DFT results

Within HSE06, Heusler TiCu2Al (uniaxial strain ∥ [110]: -1.5%) (remark: without LO-TO splitting) is found to have a highest phonon wavenumber at q = 0 (without LO–TO splitting) of 303 cm-1. TiO2-II [Pbcn] (-1.2% uniaxial strain along [010]) was studied in HSE06, where its theoretical band gap equals 4.21 eV. In the lab, TiO2 (Pbcn) shows a band gap of 3.18 eV (powder, nanostructure, valence-loss EELS and UV-VIS diffuse reflectance). Within HSE06, CaMg2NAs [P4/mmm] is found to have a crystallographic density Dx of 3.463 g/cc, an average nearest-neighbor distance of 2.344 Å, a lattice constant a of 4.234 Å, a lattice constant c of 4.751 Å and an average As-site bond length (12 nearest neighbors) of 3.119 Å. Within PBEsol, SnZn3SSe3 [P3m1] is found to have a theoretical Eg (direct) of 0.980 eV. Within HSE06, WC-type ZrTe is found to have a V/N of 23.7 A^3/atom. As measured, ZrTe (P-6m2) has a volume of 23.68 Å³/atom (diffraction). ZnZrO3 [R-3] was studied in SevenNet-0 (machine-learned potential), where its bulk modulus K equals 152 GPa. Within HSE06, Pb5SSe3Te [R3m] is found to have a theoretical band gap of 0.88 eV. Ag2GeSn [P4/mmm] was studied in LDA, where its density of electronic states g(E) within roughly 0.2 eV on either side of the Fermi level equals 0.343 states/eV per atom. HfZr2Se3Te3 [P3m1] (at p = 3 GPa) was studied in rVV10, where its density of electronic states g(E) within roughly 0.2 eV on either side of the Fermi level equals 0.283 states/eV per atom. TaNbCuNi [P4mm] was studied in r2SCAN, where its V/N equals 14.7 A^3/atom. Mg2LaNbO6 [I4/m] was studied in TASK (remark: doubtful), where its hole conductivity effective mass (directional harmonic mean) equals 1.413 m_0. Within PET-OMat-S (machine-learned potential), Mn6AlGaN2 [Fm-3m] is found to have a V/N of 10.8 A^3/atom. Within SevenNet-l3i5 (machine-learned potential), Ag4Pd2GaAl [P-6m2] (remark: without LO-TO splitting) is found to have a highest phonon wavenumber at q = 0 (without LO–TO splitting) of 311 cm-1. Within HSE06, Cs2SeF2Cl4 [I4/mmm] (uniaxial strain ∥ [110]: +1.5%) is found to have a V/N of 30.8 A^3/atom. Within HSE06, CaMnF6 [R-3] (uniaxial strain ∥ [0001]: -1.5%) is found to have a lattice constant a of 5.599 Å, a lattice constant c of 13.85 Å, a crystallographic density Dx of 2.770 g/cc, an average nearest-neighbor distance of 1.856 Å, a minimum first-shell coordination distance d_min of Ca of 2.262 Å and a first-shell Ca bond distance (max.) of 2.262 Å. Experiment gives unstrained CaMnF6 (LiSbF6 type, R-3) a = 5.21, c = 14.13 Å and a density of 3.07 g/cm³ (powder, X-ray density). Sc4Ga3N7 [Immm] was studied in PET-OMat-S+D3(BJ) (machine-learned potential), where its frequency of the lowest Γ-point optical mode (negative values denote imaginary frequencies) equals -78.56 cm-1. BSiSbN4 [R3] was studied in r2SCAN+rVV10, where its hole conductivity effective mass (directional harmonic mean) equals 1.543 m_0. Within PBEsol, SnGe2SiO8 [C2/m] is found to have a V/N of 9.6 A^3/atom. Within HSE06, MgSc2Ti [P4/mmm] is found to have a bulk modulus K of 61 GPa. Within HSE06, CuAl2-type Ta2Ni (-1% (100) biaxial strain) is found to have a theoretical band gap of 0.00 eV. Experiment gives unstrained Ta2Ni (C16, I4/mcm) a band gap of 0 eV (a metal, no gap). Within MACE-MPA-0 (machine-learned potential), ZrAuGe2 [P4/nmm] is found to have a bulk modulus K of 133 GPa. Within LDA, double perovskite Sr2AlTaO6 (uniaxial strain ∥ [001]: -2.4%) is found to have an E(ε) − E(0) of 6.605 meV per atom and a tension-positive uniaxial stress of -8.010 GPa. KLiPdCl6 [P312] (-2.4% (11-20) biaxial strain) was studied in PET-OMat-S (machine-learned potential), where its E(ε) − E(0) equals 2.324 meV per atom and its mean in-plane stress σ∥ (positive = tensile) equals -0.573 GPa. NiC2N2SeS [Cm] was studied in r2SCAN+rVV10, where its V/N equals 16.5 A^3/atom.